Computed values

Experiment gives unstrained AlN (P63mc) a volume of 10.43 Å³/atom (diffraction). DFT (LDA) predicts that AlN (space group P42/mnm, no. 136) ((110) biaxial strain, ε = -2%) has a mean atomic volume of 10 Å³/atom. DFT-HSE06 predicts that SrCaY2Au4Zn4 (space group C2/m, no. 12) ((001) biaxial strain, ε = +2.4%) has a mean atomic volume of 23 Å³/atom. r²SCAN+rVV10 predicts that GaGeTe (space group C2/m, no. 12) has a smallest first-neighbour distance of germanium of 2.425 Å and a longest Ge–neighbour distance in the first coordination sphere of 2.471 Å. DFT-PBEsol predicts that ZnCd4S2Se3 (space group Imm2) has a lowest zone-centre optic mode frequency (negative when imaginary) of 34.14 cm⁻¹. DFT-r2SCAN gives trigonal BaSi2 a ρλ perpendicular to the c-axis of 26.37 10⁻¹⁶ Ω m² and a (ρλ)_c of 34.24 10⁻¹⁶ Ω m². DFT-PBEsol predicts that VIr5 (space group P4/mmm, no. 123) has an E_form of -0.2 eV/atom. PET-OMat-S (machine-learned potential) gives Ba2Sr2Cu (space group P4/mmm, no. 123) (remark: without LO-TO splitting) a top zone-centre optical mode of 130 cm⁻¹. Measurements on unstrained Bi2Se3 (rhombohedral tetradymite, R-3m) find a highest zone-centre phonon of 178.2 cm⁻¹ (single crystal, 10 K, Raman scattering). r²SCAN+D4 predicts that Bi2Se3 (space group R-3c, no. 167) (at the lattice parameters of Bi2S3) (remark: without LO-TO splitting) has a top zone-centre optical mode of 212 cm⁻¹. DFT (LDA) predicts that MgFeNi2C (space group P4/mmm, no. 123) (uniaxially strained by -1% along [100]) has a D(E) averaged from about 0.2 eV below to about 0.2 eV above EF of 0.606 states/eV per atom and a largest local magnetic moment (spin contribution) of 0.000 μB. DFT-r2SCAN predicts that Ba3SrAu4Sn2 (space group C2) has an E_form of -0.8 eV/atom. PET-MAD-S 1.6 (machine-learned potential) gives Ga5PAs4 (space group I-4m2, no. 119) ((001) biaxial strain, ε = +0.8%) a lowest zone-centre optic mode frequency (negative when imaginary) of 63.13 cm⁻¹. WC predicts that Hf2TaV3N6 (space group R32) has a D(E) averaged from about 0.4 eV below to about 0.4 eV above EF of 0.434 states/eV per atom. r²SCAN+D3(BJ)-ATM predicts that Rb2KTcO4 (space group I-4, no. 82) (under 10 GPa) (remark: without LO-TO splitting) has a top zone-centre optical mode of 848 cm⁻¹. HISS gives Pb2HgSnS4 (space group Pmm2, no. 25) a calculated band gap Eg of 0.0 eV. DFT-r2SCAN predicts that Na4H4TeSSe2 (space group Cm) has a mean atomic volume of 20 Å³/atom. MACE-MPA-0 (machine-learned potential) predicts that CdCo3Ge2 (space group P6/mmm, no. 191) has a second-order elastic constant C44 of 60.63 GPa, an isotropic Poisson ratio (VRH) of 0.281, a longitudinal acoustic velocity (polycrystalline average) of 5.268 km s⁻¹, a S-wave velocity of the polycrystalline material of 2.908 km s⁻¹ and a Debye temperature from elastic wave velocities of 392.0 K.